According to PBEsol, rhombohedral Ta₂BeCo₃ (R3̄m, #166) (on the lattice of Ta2BeNb3) has a lowest optical phonon at the zone centre (negative if imaginary) of 27.69 cm⁻¹. According to HSE06, cubic PdSn₂ (Fm3̄m, #225) has a volume of 22.6 Å³ per atom. As measured, PdSn2 (I41/acd) has a volume of 21.37 Å³/atom (diffraction). At the r2SCAN level, orthorhombic La₄Se₃O₄ (Amm2, #38) (-2.4% biaxial strain in the (010) plane) (remark: doubtful: the k-mesh, or the interpolation on it, may be too coarse) shows a mean electronic relative permittivity of 8.763. At the PBEsol+D4 level, tetragonal SrCuO₂ (P4/mmm, #123) (on the lattice of CaCuO2) shows a calculated band gap of 0.00 eV. Experimentally, SrCuO2 (Cmcm) has an optical gap of 1.42 eV (roughly, for light polarised along the Cu–O chains, at 300 K, by optical absorption and photoreflectance, on a single crystal).